Experimentally, HfO2 (phase not stated) has an electronic permittivity of 4 (from refractive index squared). With r2SCAN, we obtain for polar orthorhombic HfO2 in Pca21, #29 a high-frequency dielectric constant ε_∞ (r2SCAN) of 4.70.
As measured, K4P2O6·4H2O (Cc) has a volume of 12.09 Å³/atom (100 K, diffraction). Calculations on K4P2O6·4H2O in Cc with r2SCAN yield a V/N of 12.1 Å3/atom.
With DD-RSH-CAM with spin-orbit coupling, we obtain for ordered In0.5Al0.5F3 in R-3, #148 a calculated bandgap difference (lowest direct − fundamental, DD-RSH-CAM) of 0.13 eV.
With r2SCAN, we obtain for a (1 1 2)-oriented surface of ThNiIrGa2 in P4/nmm, #129 (remark: on (112), C next to Th, H to Ir and Th) a dissociative adsorption barrier of gas-phase CH4 (r2SCAN) of 0.84 eV, a r2SCAN CH4* dissociation barrier of 1.09 eV, an E_TS for CH4 dissociation in r2SCAN of 0.84 eV and a r2SCAN dissociative adsorption energy of CH4 (adjacent fragments) of 0.28 eV.
Calculations on InGa2AlO6 in Pna21, #33 with r2SCAN+rVV10 yield a ΔE_f of -2.35 eV per atom.
Calculations on a (0 1 0)-oriented surface of CaNi4Al in Cmmm, #65 (nonmagnetic calculation) with PBEsol yield an E_surf of 1.81 J/m^2.
With r2SCANh, we obtain for BaCa11C24 in Pm, #6 a magnetization M of 0.00 μ_B/atom.
With r2SCAN+rVV10, we obtain for Rb3Ni3In5 in P-6m2 a compression modulus of 13 GPa.